Crystal  Space group  Case  Method  Remark  Result  lab value
RuPtGeSi  P21  -2.25% biaxial strain in the (010) plane  GGA-PBE  -  average volume per atom 14.2 Å3/atom  -
stishovite (SiO2)  P42/mnm  -  GGA-PBEsol  -  energy relative to the C2 phase 36.62 meV per atom  -
SnSi3Ge4  Amm2  at 1 GPa  GGA-PBE  -  a-axis length 4.045 Å; lattice parameter b 8.114 Å; lattice constant c 11.47 Å; theoretical density 4.355 g/cm³; mean nearest-neighbour (NN) spacing 2.445 Å; d$_{min}$(Ge–first shell) 2.398 Å  -
Tl$_2$CdSnTe$_4$  I$\bar{4}$2m  -1.5% [110] uniaxial strain  GGA-PBE  -  calculated E$_g$ (direct) 0.560 eV  -
HfPtS$_2$Se$_2$  -  isolated sheet, +1.6% in-plane biaxial strain  DFT-LDA  doubtful  electron affinity χ 5.46 eV  -
Ni$_3$AgCuIn  P$\bar{6}$m2  -  PET-OMat-S (machine-learned potential)  -  c$_{11}$ 153.2 GPa; c$_{12}$ 196.7 GPa; c$_{13}$ 57.05 GPa; c$_{33}$ 267.6 GPa; c$_{44}$ 9.83 GPa  -
CsBe2BO3F2  R32  at 5 GPa  HSE06@PBE  -  calculated energy gap 8.54 eV  CsBe2BO3F2 (R32) at ambient pressure: optical gap = 8.23 eV (UV absorption edge)
ZrSi$_3$C$_2$Ge$_2$  Amm2  -  GGA-PBE  doubtful: it includes the strain energy of another functional's geometry  E$_{form}$ 0.18 eV atom⁻¹  -
ordered Hf$_{0.4}$Ti$_{0.6}$N  Immm  ε$_{biax}$ = +0.8% in the (001) plane  r2SCAN meta-GGA  -  density of electronic states g(E) within roughly 0.2 eV on either side of the Fermi level 0.383 states/eV per atom; strain energy per atom 2.324 meV per atom; mean in-plane stress σ$_∥$ (positive = tensile) 4.380 GPa  -
SnSi2O6  C2  -  r2SCAN meta-GGA  doubtful: it includes the strain energy of another functional's geometry  E$_{form}$ -2.53 eV atom⁻¹  -
barium metatitanate  Amm2  -  PW91  -  energy relative to the Pm$\bar{3}$m phase -9.87 meV per atom  -
PbSi2CGe2  P3m1  -  PW91  -  density of electronic states g(E) within roughly 0.2 eV on either side of the Fermi level 0.306 states/eV per atom  -